{"compound": "orthorhombic LuTaN2O", "space_group": "Fmm2", "method": "HSE", "V/N [Å^3/atom]": 12.2}
{"compound": "CaSiTeO6", "space_group": "P-6c2", "system": "+4.5% uniaxial strain along [0001]", "method": "r2SCAN+D3(BJ)-ATM", "V/N [Å^3/atom]": 12.2}
{"compound": "trigonal SiBiSe3", "space_group": "P-31m", "method": "rVV10", "V/N [Å^3/atom]": 28.3}
{"compound": "orthorhombic Rb2PdF3Br", "space_group": "Amm2", "method": "PET-MAD-S 1.6+D3(BJ) (machine-learned potential)", "V/N [Å^3/atom]": 21.7}
{"compound": "trigonal Fe5In", "space_group": "P-3m1", "method": "optB88-vdW", "V/N [Å^3/atom]": 13.0}
{"compound": "trigonal CGe8Si3", "space_group": "P3m1", "method": "HSEsol", "V/N [Å^3/atom]": 19.8}
{"compound": "hexagonal HfV2N3", "space_group": "P-6m2", "method": "PET-MAD-S 1.6 (machine-learned potential)", "V/N [Å^3/atom]": 9.5}
{"compound": "ScPdAs", "space_group": "F-43m", "method": "SCAN", "V/N [Å^3/atom]": 18.7}
{"compound": "orthorhombic Ca4Bi6O13", "space_group": "Amm2", "system": "at 20 GPa", "method": "HSE", "V/N [Å^3/atom]": 13.5}
{"compound": "cinnabar-type HgSe", "system": "+3% biaxial strain in the (11-20) plane", "method": "HSE06+D3(BJ)", "V/N [Å^3/atom]": 26.0, "experiment": "unstrained HgSe (F-43m): volume = 28.07 Å³/atom (diffraction)"}
{"compound": "CuAuZnSiSe4", "space_group": "I-4", "method": "PET-MAD-S 1.6 (machine-learned potential)", "V/N [Å^3/atom]": 22.4}
{"compound": "ZrTiPt", "space_group": "P4/nmm", "method": "r²SCAN", "V/N [Å^3/atom]": 18.0}
{"compound": "rhombohedral RbGeP", "space_group": "R3m", "method": "r²SCAN", "V/N [Å^3/atom]": 26.9}
{"compound": "chalcopyrite CuAlSe2", "space_group": "I-42d", "method": "TM", "V/N [Å^3/atom]": 21.2, "experiment": "volume = 21.54 Å³/atom (diffraction)"}
{"compound": "monoclinic Fe4AlGaB4", "space_group": "C2/m", "method": "HSE", "V/N [Å^3/atom]": 9.2}
{"compound": "monoclinic LaYPd2O5", "space_group": "Pm", "method": "SCAN+rVV10", "V/N [Å^3/atom]": 13.1}